Computed values

When Cu5V2O10 in P21/c is calculated with r²SCAN+U, the volume is 12 Å³/atom. Experimentally, Cu5V2O10 (P21/c) has a volume of 11.50 Å³/atom (diffraction).

When Co2Ir in Cmcm is calculated with r2SCAN, the volume is 12 Å³/atom.

When CuHgMn$_{2}$O$_{6}$ in C2/m is calculated with r²SCANh, the volume is 13 Å³/atom.

We ran r2SCAN on Th$_{7}$Ir$_{3}$ in P6$_{3}$mc and found that its volume is 28 Å³/atom.

We ran PBE0 on FeSi-type RuSi in P213 and found that its volume is 13 Å³/atom.

When Hf$_{2}$Pd$_{3}$P$_{3}$ in Pnma is calculated with PBEsol, the volume is 16 Å³/atom.

We ran r²SCAN+rVV10 on Hf$_{3}$AlC in Cmcm and found that its volume is 17 Å³/atom.

We ran r2SCAN on Pd$_{3}$Te in I-4 and found that its volume is 17 Å³/atom.